First-principles data

Crystal; Space group; Case; Method; Remark; Result; expt.
B3PAsSb; Cm; ε = +1.6% along [100], all other strain components zero; HSE; -; calculated E_g^dir 1.639 eV; -
Zr3MoW2Si3; Amm2; -; PET-OMat-S (machine-learned potential); -; ΔH_f -0.59 eV/atom; -
In2Al3As3Bi2; Imm2; -; MS2; -; calculated E_g 0.00 eV; -
TaVN2; Cmc21; -; PET-OMat-S (machine-learned potential); -; bulk modulus B 337 GPa; -
ordered BeS0.2Te0.8; R3m; biaxially strained by +1% in the (10-10) plane; HSEsol; -; calculated E_g 2.22 eV; -
Rb2AuBr; Fm-3m; -; r²SCAN; without LO-TO splitting; highest optical phonon frequency at Γ 76 1/cm; -
BaSn3O4; P-62c; -; AK13; -; directionally averaged hole effective mass (harmonic mean) 1.007 m0; -
Y4AgAl3; I4/mmm; -; GGA-PBEsol; -; volume 23.0 Å³/atom; -
Ca2Pd3Si; R-3m; -; HISS; -; calculated E_g 0.00 eV; -
ZrTiSnS6; P3m1; -; PET-OMAD-S+D3(BJ) (machine-learned potential); -; bulk modulus B 50 GPa; -
ordered MgS0.2Te0.8; I-4m2; -; LDA; -; directionally averaged hole effective mass (harmonic mean) 0.446 m0; -
ordered Ga0.5Al0.5N; R-3m; at 4 GPa; r²SCAN; -; volume 8.7 Å³/atom; -
Ag3AuSe2; R32; +1% strain applied along the [11-20] axis; GGA-PBEsol; -; frequency of the lowest Γ-point optical mode (negative values denote imaginary frequencies) 55.26 1/cm; -
AgNi; Pm-3m; -; r2SCAN+rVV10; -; net spin moment 0.15 Bohr magnetons per atom; -
Ga2Al4N5P; P3m1; +2.25% (11-20) biaxial strain, out-of-plane dimension fixed; GGA-PBEsol; without LO-TO splitting; highest optical phonon frequency at Γ 741 1/cm; -
Mg2CdZnS4; P-42m; -; PET-OMat-S+D3(BJ) (machine-learned potential); -; ΔH_f -1.13 eV/atom; -
Li2PtIn; F-43m; -; LDA; -; volume 15.2 Å³/atom; -
Sr3La2O6; I4/mmm; -; GGA-PBEsol; -; ΔH_f -2.80 eV/atom; -
KO2Cl; Cmcm; -; GGA-PBEsol; -; volume 17.9 Å³/atom; volume 18.07 Å³/atom (293 K, diffraction)
ZrV4W; F-43m; at 3 GPa; SevenNet-l3i5 (machine-learned potential); without LO-TO splitting; highest optical phonon frequency at Γ 288 1/cm; -
TiPtSSe3; P3m1; -; r2SCAN+rVV10+SOC; -; calculated E_g 0.00 eV; -
beta-Ge3N4; P63/m; -3% biaxial strain in the (10-10) plane; rMS-RPBEl; -; calculated E_g 2.62 eV; -
FrCs4HBr4; I4/m; +3% strain applied along the [100] axis; HSE; -; calculated E_g 3.73 eV; -
cubic copper(I) nitride; -; biaxially strained by +2.25% in the (001) plane; PBEsol+U; -; calculated E_g 0.48 eV; unstrained Cu3N (Pm-3m): band gap 1.75 eV
RuAg3; P-6m2; -; r²SCAN; doubtful; "avg. Fermi velocity v_F 6.678 10⁵ m/s; maximum spin magnetic moment on a single atom 1.466 μB"; -
orthorhombic GeS; Pnma; +0.8% uniaxial strain along [001]; r2SCAN+rVV10; -; frequency of the lowest Γ-point optical mode (negative values denote imaginary frequencies) 43.09 1/cm; -
CsRbZn2Bi2; P4mm; -; r²SCAN; -; calculated E_g 0.00 eV; -
Rh3PtGa2; P2/m; -; TPSS; -; density of electronic states g(E) within roughly 0.2 eV on either side of the Fermi level 0.692 states/eV per atom; -
Li2AlCoO4; P2/m; -; N12; -; frequency of the lowest Γ-point optical mode (negative values denote imaginary frequencies) 244.9 1/cm; -
CdInAlTe4; I-4; on the lattice of ZnInAlTe4; r²SCAN; without LO-TO splitting; highest optical phonon frequency at Γ 323 1/cm; -
ordered K0.8Li0.2I; R-3m; -; GGA-PBEsol; without LO-TO splitting; highest optical phonon frequency at Γ 222 1/cm; -
Hf3TaN4; P-6m2; -; GGA-PBEsol; -; volume 11.1 Å³/atom; -